C10H8O4N6 in P-1
functional: r2SCAN+rVV10
average volume per atom: 10.1 Å³/atom
measured: volume 10.57 Å³/atom (100 K, diffraction)